CdAs₂ (#98) (-4.5% biaxial strain in the (110) plane) was studied in optPBE-vdW, where its energy relative to the unstrained cell equals 33.91 meV/atom and its mean in-plane stress, positive in tension equals -4.773 GPa. LaPbO₂Cl (#107) was studied in SevenNet-l3i5 (machine-learned potential), where its lowest optical phonon at the zone centre (negative if imaginary) equals 68.74 cm⁻¹. Cs₂AcLaSe₃S (#6) was studied in PBEsol (remark: doubtful), where its mean electron mass equals 0.55 m_e. Within r2SCAN+D3(BJ), CH₅NO₂ (#7) (remark: without LO-TO splitting) is found to have a top optical phonon of 3244 cm-1. Ca₂Sb₂O₇ (#12) was studied in SOGGA, where its lowest optical phonon at the zone centre (negative if imaginary) equals 77.98 cm⁻¹. Within r2SCAN, NaCl-type SrO (remark: without LO-TO splitting) is found to have a top optical phonon of 217 cm-1. In experiments on it, the highest zone-centre phonon is 224.2 cm⁻¹ (TO mode). Nb₂Ni (#140) was studied in PET-OMat-S (machine-learned potential), where its bulk modulus equals 186 GPa. Within LDA, YScAuAg (#216) is found to have an energy of formation of -0.60 eV/atom.